Computed values

r²SCAN run on Rh4U3P4 (#71) finished: largest atomic moment = 2.00 μB, magnetisation = 0.00 T, size of the spin polarisation at Fermi level = 0.00 %, lead of parallel spins over the best other order = -9 meV per magnetic atom
r²SCAN run on NaCa14RuO32 (#139) finished: largest atomic moment = 3.32 μB, magnetisation = 0.10 T
r²SCAN run on NiCr3Ru4B8O24 (#2) (remark: the magnetic order is undecided) finished: largest atomic moment = 2.44 μB, magnetisation = 0.00 T, size of the spin polarisation at Fermi level = 100 %, lead of parallel spins over the best other order = -14 meV per magnetic atom
r²SCAN run on Nb8Ag5O24 (#16) (remark: the magnetic order is undecided) finished: largest atomic moment = 0.44 μB, magnetisation = 0.08 T, size of the spin polarisation at Fermi level = 100 %, lead of parallel spins over the best other order = 1 meV per magnetic atom
HSE run on Sc4Mn8Mg7O21 (#12) finished: largest atomic moment = 4.14 μB, magnetisation = 0.00 T, lead of parallel spins over the best other order = -51 meV per magnetic atom
r²SCAN run on AlGaFeSe4 (#16) finished: largest atomic moment = 3.32 μB, magnetisation = 0.00 T, lead of parallel spins over the best other order = -20 meV per magnetic atom
r²SCAN run on In2Ni3Ge (#191) (remark: the magnetic order is undecided) finished: largest atomic moment = 0.18 μB, magnetisation = 0.06 T, size of the spin polarisation at Fermi level = 15 %, lead of parallel spins over the best other order = 0.0 meV per magnetic atom
r2SCAN+U run on Ba4Mn4(P2NO6)(P2O7)3 (P1) finished: largest atomic moment = 4.17 μB, magnetisation = 0.18 T, lead of parallel spins over the best other order = -1.5 meV per magnetic atom
r2SCAN+rVV10 run on Bi17RhMg18CaNa17 (#99) (remark: the magnetic order is undecided) finished: largest atomic moment = 0.11 μB, magnetisation = 0.01 T, size of the spin polarisation at Fermi level = 93 %
r2SCAN+rVV10 run on CoTa2F12·2H2O (P-1) finished: largest atomic moment = 2.59 μB, magnetisation = 0.00 T, lead of parallel spins over the best other order = -1 meV per magnetic atom
r²SCAN run on TiZn4Mg11S16 (#1) (remark: the magnetic order is undecided) finished: largest atomic moment = 1.43 μB, magnetisation = 0.03 T, lead of parallel spins over the best other order = 0.0 meV per magnetic atom
r²SCAN run on V4Ti2Ge3C4 (#187) finished: largest atomic moment = 0.43 μB, magnetisation = 0.00 T, size of the spin polarisation at Fermi level = 0.00 %
r2SCAN+U run on Zn7Ni11AlCmO32 (#8) (remark: the magnetic order is undecided) finished: largest atomic moment = 6.05 μB, magnetisation = 0.16 T, lead of parallel spins over the best other order = 0.0 meV per magnetic atom
r2SCAN+rVV10 run on Os6Ti7Li5 (#123) finished: largest atomic moment = 0.39 μB, magnetisation = 0.00 T, size of the spin polarisation at Fermi level = 0.00 %, lead of parallel spins over the best other order = -12 meV per magnetic atom
r2SCAN+rVV10 run on Ru3TaLa2 (#166) (remark: the magnetic order is undecided) finished: largest atomic moment = 0.18 μB, magnetisation = 0.05 T, size of the spin polarisation at Fermi level = 25 %, lead of parallel spins over the best other order = 1 meV per magnetic atom
r²SCAN run on CoMn4V3 (#229) finished: largest atomic moment = 2.83 μB, magnetisation = 0.55 T, size of the spin polarisation at Fermi level = 0.00 %
r²SCAN run on PtNi8 (#139) finished: largest atomic moment = 0.87 μB, magnetisation = 0.76 T, size of the spin polarisation at Fermi level = 76 %, lead of parallel spins over the best other order = 65 meV per magnetic atom
r²SCAN run on NiAgO2 (#11) finished: largest atomic moment = 0.87 μB, magnetisation = 0.00 T, size of the spin polarisation at Fermi level = 0.00 %, lead of parallel spins over the best other order = -5 meV per magnetic atom [measured: NiAgO2 (2H delafossite, charge-ordered tripled cell, P6322): ordered moment = 1.552 μB (for Ni, 4 K, neutron powder diffraction)]
r2SCAN+U+rVV10 run on CrCuO4 (#15) finished: largest atomic moment = 0.70 μB, magnetisation = 0.00 T, lead of parallel spins over the best other order = -9 meV per magnetic atom
r²SCAN run on Cu4Ni3CoV4 (#6) finished: largest atomic moment = 0.82 μB, magnetisation = 0.00 T, size of the spin polarisation at Fermi level = 0.00 %
BEEF-vdW run on Gd2Hf2O7 (Fd-3m) finished: largest atomic moment = 6.82 μB, magnetisation = 0.00 T, lead of parallel spins over the best other order = -3 meV per magnetic atom
r²SCAN run on Cr2AlO5 (#63) finished: largest atomic moment = 2.05 μB, magnetisation = 0.71 T, size of the spin polarisation at Fermi level = 100 %, lead of parallel spins over the best other order = 7 meV per magnetic atom
r²SCAN run on AuCu13Gd14O42 (#148) (remark: the magnetic order is undecided) finished: largest atomic moment = 6.86 μB, magnetisation = 0.00 T
r2SCAN+U run on MgNi2B2O6 (#58) finished: largest atomic moment = 1.72 μB, magnetisation = 0.00 T, lead of parallel spins over the best other order = -8 meV per magnetic atom